Simulation summary

Within LDA (VWN), antiperovskite Cr3GaN (+2% biaxial strain in the (001) plane) is found to have a calculated band gap of 0.0 eV.
Experiment gives AlSb (F-43m) a shear modulus of 31.9 GPa and a Young's modulus of 83 GPa (polycrystal, 298 K). Within r2SCAN, wurtzite AlSb is found to have a shear modulus (Hill average) of 31.74 GPa, a Young's modulus (Hill average) of 80.04 GPa, an elastic constant C11 of 102.6 GPa, an elastic constant C12 of 37.30 GPa and an elastic constant C13 of 25.72 GPa.
w-AlN (+2% uniaxial strain along [0001], other dimensions held) was studied in PBEsol, where its lowest optical phonon at the zone centre (negative if imaginary) equals 232.0 cm⁻¹.
Within MACE-MPA-0 (machine-learned potential), TiVO4 in Cmmm (+2% biaxial strain in the (001) plane) is found to have a volume of 11 Å³ per atom.
InGaNAs in Cm was studied in PET-MAD-S 1.6 (machine-learned potential), where its volume equals 19 Å³ per atom.
MoSeTe in P-6m2 was studied in r2SCAN, where its hole mass (harmonic mean over directions) equals 0.987 m_e.
Ga2AsSb in P3m1 (on the lattice of In2AsSb) was studied in PBEsol, where its density of states within about 0.2 eV of the Fermi level equals 0.071 states/eV per atom.
Within WC, MgCd2ZnSe4 in I-4 (-2.4% biaxial strain in the (001) plane) is found to have a calculated band gap of 1.1 eV.
Within PBE, BaAl2TiO6 in R32 is found to have a volume of 11 Å³ per atom.
Within PBE, HfTiO4 in P-4m2 (at 6 GPa) (remark: doubtful) is found to have a hole mass (harmonic mean over directions) of 1.173 m_e.
GeSb2S2Te2 in R3m (+1% biaxial strain in the (0001) plane) was studied in rVV10, where its strain normal to the (0001) plane equals -1.086 %.
In the lab, InS (Pnnm) shows a band gap of 1.9 eV (single crystal, 300 K, optical measurements). InS in R3m was studied in HSE06@PBE, where its calculated band gap equals 1.3 eV.